DFT (r2SCAN) predicts that tetragonal Na2CdSbS4 (P-4, No. 81) has a volume of 28 Å³ per atom.

DFT (r2SCAN) predicts that monoclinic Li4GeO3(O2) (Pm, No. 6) has a volume of 8 Å³ per atom.

r2SCAN+rVV10 gives hexagonal NpF3 (P63/mmc, No. 194) a volume of 13 Å³ per atom.

r2SCAN+rVV10 predicts that orthorhombic TlCuFe2O4 (Fmm2, No. 42) has a volume of 16 Å³ per atom.

DFT (r2SCAN) predicts that tetragonal BaCdGeS4 (I-4, No. 82) has a volume of 27 Å³ per atom.

DFT (r2SCAN) predicts that orthorhombic perovskite CaCoO3 has a volume of 10 Å³ per atom.

r2SCAN+rVV10 predicts that orthorhombic CsLa2Cl7 (Cmcm, No. 63) has a volume of 30 Å³ per atom.

DFT (PBE) gives RhSbTe3 (Pnma) a volume of 29 Å³ per atom.

DFT (PBE) predicts that hexagonal Cs3Tl3Cr2Se6 (P-62m, No. 189) has a volume of 39 Å³ per atom.

r2SCAN+rVV10 predicts that tetragonal CdAu2O4 (I41/a, No. 88) has a volume of 13 Å³ per atom.

Measurements on UPS (P4/nmm) find a volume of 19.34 Å³/atom (diffraction). DFT (r2SCAN) predicts that tetragonal UPS (I4mm, No. 107) has a volume of 20 Å³ per atom.

r2SCAN+U predicts that monoclinic NaMoF4 (P21/c, No. 14) has a volume of 14 Å³ per atom.

r2SCAN+U gives monoclinic Y2Mn4O7 (C2/m, No. 12) a volume of 13 Å³ per atom.

Measurements on Tm2O3 (Ia-3) find a volume of 14.43 Å³/atom (diffraction). DFT (r2SCAN) gives rhombohedral Tm2O3 (R-3c, No. 167) a volume of 14 Å³ per atom.

r2SCAN+rVV10 predicts that trigonal MoHg2P2S2 (P3m1, No. 156) has a volume of 21 Å³ per atom.

DFT (r2SCAN) gives W2IrB7 (P-6m2) a volume of 9 Å³ per atom.

Measurements on GdMg (Pm-3m) find a volume of 27.96 Å³/atom (diffraction). r2SCAN+rVV10 predicts that tetragonal GdMg (P4/mmm, No. 123) has a volume of 28 Å³ per atom.

DFT (r2SCAN) gives LuB2C4 (Pm) a volume of 10 Å³ per atom.

Experiment gives NaNbSe2 (P63/mmc) a volume of 20.10 Å³/atom (diffraction). r2SCAN+rVV10 predicts that hexagonal NaNbSe2 (P63/mmc, No. 194) has a volume of 20 Å³ per atom.

DFT (r2SCAN) gives trigonal Na2PO3 (P-31m, No. 162) a volume of 12 Å³ per atom.

r2SCAN+rVV10 gives orthorhombic KSb2Cl7 (Ima2, No. 46) a volume of 31 Å³ per atom.

HSEsol gives wurtz-kesterite Ag2ZnSiS4 a volume of 20 Å³ per atom.

r2SCAN+U gives orthorhombic BaMnTeO6 (Imma, No. 74) a volume of 13 Å³ per atom.

r2SCAN+U gives cubic Li4CrO5 (F-43m, No. 216) a volume of 13 Å³ per atom.

DFT (PBE) gives orthorhombic TaRuGe (Ima2, No. 46) a volume of 16 Å³ per atom.

In experiments on K2OsO2Cl4 (I4/mmm), the volume is 23.76 Å³/atom (diffraction). r2SCAN+rVV10 gives tetragonal K2OsO2Cl4 (I4/mmm, No. 139) a volume of 22 Å³ per atom.

DFT (r2SCAN) predicts that monoclinic Na5FeS4 (P21/m, No. 11) has a volume of 22 Å³ per atom.

DFT (r2SCAN) predicts that LuMnB2 (Pnma) has a volume of 12 Å³ per atom.

r2SCANh gives Ra2CdWO6 (Fm-3m) a volume of 15 Å³ per atom.

r2SCAN+rVV10 gives Th2ONTe2 (Immm) a volume of 23 Å³ per atom.

DFT (r2SCAN) predicts that cubic EuPt3B (Fd-3m, No. 227) has a volume of 18 Å³ per atom.

DFT (r2SCAN) gives monoclinic CaFeAs2 (P21/m, No. 11) a volume of 20 Å³ per atom.